Computed values

formula; space group; case; method; result; measured
WGeSi; I4mm; -; PBEsol; "a 3.257 Å; unit cell dimension c 8.012 Å"; -
ordered Cd2Sn0.5Si0.5O4; F-43m, No. 216; In_Cd, 25% In substitution; PBE; "a 9.095 Å; doped-site bond distance d_avg, averaged over the 6 nearest neighbours 2.281 Å; relative change in volume per atom 1.183 %"; -
ordered SnS1.5Se0.5; Pmc2_1, No. 26; -; PBE+D3(BJ); "a 3.710 Å; unit cell dimension b 6.416 Å; unit cell dimension c 11.82 Å; mass per unit volume 4.871 g/cc; nearest-neighbor distance averaged over all atoms 2.606 Å; mean layer spacing 5.909 Å"; -
NbWSe3Te; P3m1, No. 156; -; rev-vdW-DF2; "a 3.435 Å; unit cell dimension c 13.11 Å"; -
CeRuPO; P4/nmm, No. 129; -; PBEsol; "a 3.971 Å; unit cell dimension c 7.861 Å; mass per unit volume 7.720 g/cc; nearest-neighbor distance averaged over all atoms 2.313 Å; shortest interatomic distance 2.307 Å"; a = 4.027 Å (tetragonal ZrCuSiAs type, powder XRD)
Mo4S3Te5; -; As substituting for Te (site 2 of 5) in a sheet, 20% As; PBEsol; "a 3.257 Å; unit cell dimension b 5.997 Å; height difference Δz between the highest and lowest atoms 10.77 Å; doped-site bond distance d_avg, averaged over the 3 nearest neighbours 2.548 Å; relative change in area per atom -1.202 %"; -
AuInO2; R-3m, No. 166; -; r2SCAN; "a 3.325 Å; unit cell dimension c 18.58 Å; mass per unit volume 9.630 g/cc; nearest-neighbor distance averaged over all atoms 2.085 Å; shortest interatomic distance 2.052 Å"; -
Y3ScIn4Al4N12; P3m1, No. 156; -; PBEsol; "a 6.414 Å; unit cell dimension c 7.741 Å"; -